Simulation summary

* 1T-PtTe2, +0.5% [11-20] uniaxial strain: HSE12+SOC volume per atom 25.7 Å³ per atom [experimental value: unstrained PtTe2 (P-3m1): volume 24.43 Å³/atom (diffraction)]
* Sr2Ca2I3Br5 in Cm: rVV10 formation energy per atom -2.23 eV/atom
* Al2Se5 in I4/m, -1% (001) biaxial strain: PBEsol+D3(BJ)-ATM (remark: without LO-TO splitting) top zone-centre optical mode 405 cm⁻¹
* NaH in R3m: DFT-PBEsol volume per atom 13.9 Å³ per atom [experimental value: NaH (Fm-3m): volume 14.53 Å³/atom (diffraction)]
* NaYO2 in I41/amd: PET-OMat-S (machine-learned potential) mean κ_lat (T = 300 K) 8.576 W m⁻¹ K⁻¹, phonon thermal conductivity κph in the plane normal to c at room temperature 9.754 W m⁻¹ K⁻¹, c-axis phonon thermal conductivity κph at room temperature 6.220 W m⁻¹ K⁻¹, mean phonon thermal conductivity κph at room temperature, excluding phonon-isotope scattering 8.577 W m⁻¹ K⁻¹
* Ca2SiF8 in C2/m: DFT-r2SCAN conduction-band effective mass 0.59 m0
* YPt2Ag3 in Imm2: HISS volume per atom 18.6 Å³ per atom
* LaY3O6 in R3: DSH calculated bandgap energy 6.99 eV
* Ba3Zn3SbAs2H3 in R3: DFT-HSE06 calculated bandgap energy 1.77 eV
* ZrMo4 in R-3m: DFT-r2SCAN calculated bandgap energy 0.00 eV
* Ir2AuZn3 in Cmmm: DFT-PBEsol density of states within about 0.2 eV of the Fermi energy 0.191 states/eV per atom, G_VRH 76.58 GPa, VRH Young's modulus 204.3 GPa, Poisson's ratio from the Hill-averaged bulk and shear moduli 0.334, longitudinal wave velocity of the polycrystalline aggregate 4.454 km s⁻¹, transverse elastic wave velocity in the polycrystal 2.223 km s⁻¹
* CrRh3 in Pm-3m: DFT-r2SCAN (remark: without LO-TO splitting) top zone-centre optical mode 228 cm⁻¹
* Tl2MgF4 in I4/mmm: EV93 relative permittivity εr (electronic contribution, averaged over directions) 3.229, direction-averaged n(0) 1.797, refractive index difference ne − no -0.049
* K3SeO4H in P-43m: MACE-MPA-0 (machine-learned potential) (remark: without LO-TO splitting) top zone-centre optical mode 747 cm⁻¹
* KNa3O2 in P-4m2: DFT-HSE06 calculated minimum vertical band gap 3.435 eV, reciprocal of the direction-averaged inverse hole effective mass 4.255 m0
* Ba2AgO2F in R-3m: DFT-r2SCAN (remark: without LO-TO splitting) top zone-centre optical mode 535 cm⁻¹
* Zr2NbC2N in P-3m1: DFT-HSE06 (remark: doubtful: it includes the strain energy of another functional's geometry) formation energy per atom -1.24 eV/atom
* NaBiSeTe in R3m: vdW-DF-C09 C33 46.97 GPa, C44 24.17 GPa, Poisson's ratio from the Hill-averaged bulk and shear moduli 0.253, longitudinal wave velocity of the polycrystalline aggregate 3.208 km s⁻¹, transverse elastic wave velocity in the polycrystal 1.845 km s⁻¹, Debye temperature ΘD from the average sound velocity 197.6 K
* ZrVGe in I4/mmm: DFT-HSE06 density of states within about 0.4 eV of the Fermi energy 0.399 states/eV per atom
* YInGa2N4 in I-4, -1.2% (001) biaxial strain: DFT-r2SCAN calculated minimum vertical band gap 1.997 eV
* In2Ga3N5 in Imm2: DFT-PBEsol longitudinal wave velocity of the polycrystalline aggregate 6.383 km s⁻¹, transverse elastic wave velocity in the polycrystal 3.472 km s⁻¹, Debye temperature ΘD from the average sound velocity 491.8 K
* PdAgO2 in Pmmm: DFT-r2SCAN volume per atom 13.6 Å³ per atom
* LiYS2 in R-3m: DFT-r2SCAN static k value 18.4
* WC-type NbN in P-6m2, -1% [11-20] uniaxial strain: AM05 lowest Γ-point phonon frequency excluding acoustic modes (imaginary reported as negative) 531.4 cm⁻¹